First-principles data

Compound & Symmetry & System & expt. & Functional & Remark & Result \\
\hline
SnTi$_{3}$C & Pm$\bar{3}$m, #221 & - & - & GGA-PBEsol & - & DOS within ~0.2 eV of E$_{F}$ 1.122 states/eV per atom; Voigt–Reuss–Hill shear modulus 43.17 GPa; Young's modulus (Voigt–Reuss–Hill average) 119.0 GPa; elastic constant C$_{11}$ 218.2 GPa; elastic constant C$_{12}$ 134.0 GPa; elastic constant C$_{44}$ 43.90 GPa \\
Y2Si2O7 & P21/m & - & Y2Si2O7 (phase not stated): refractive index 1.744 (at 589 nm, greatest principal value) & r²SCAN & - & average ε$_{∞}$ 3.099; long-wavelength index of refraction (isotropic average) 1.760 \\
K$_{2}$SF$_{4}$Cl$_{2}$ & I4/m, #87 & - & - & HSE & - & theoretical energy gap 3.01 eV \\
foordite tin niobate & - & - & volume 12.87 Å³/atom (diffraction) & GGA-PBEsol & - & volume per atom 12.9 Å^3/atom \\
bct silicon & I4/mmm, #139 & at a pressure of 4 GPa & - & r²SCAN & - & lowest optical phonon frequency at Γ (imaginary shown as negative) 145.7 cm^-1 \\
CuNiBaSi & P$\bar{6}$m2, #187 & - & - & rev-vdW-DF2 & - & DOS within ~0.2 eV of E$_{F}$ 0.589 states/eV per atom \\
Zn$_{3}$SeTe$_{2}$ & Imm2, #44 & - & - & MS-B86bl & - & hole effective mass (harmonic mean over directions) 0.219 m_e \\
HgAg$_{2}$GeSe$_{2}$Te$_{2}$ & Fmm2, #42 & +3% [100] uniaxial strain & - & r²SCAN+D3(BJ)-ATM & - & theoretical energy gap 0.00 eV \\
Be2Mg2STe3 & P-4m2 & - & - & DD-RSH-CAM & - & theoretical energy gap 3.04 eV \\
ZrTiAg2Si4 & P4mm & - & - & GGA-PBEsol & - & DOS within ~0.2 eV of E$_{F}$ 0.401 states/eV per atom; Voigt–Reuss–Hill shear modulus 74.91 GPa; Young's modulus (Voigt–Reuss–Hill average) 189.4 GPa; elastic constant C$_{11}$ 220.0 GPa; elastic constant C$_{12}$ 127.4 GPa; elastic constant C$_{13}$ 84.21 GPa \\
copper(I) nitrate & R$\bar{3}$c, #167 & - & - & HSE & without LO-TO splitting & highest phonon wavenumber at q = 0 (without LO–TO splitting) 1387 cm^-1 \\
RhLiSe$_{2}$ & P$\bar{3}$m1, #164 & - & - & PBEsol+DMFT & - & theoretical energy gap 0.75 eV \\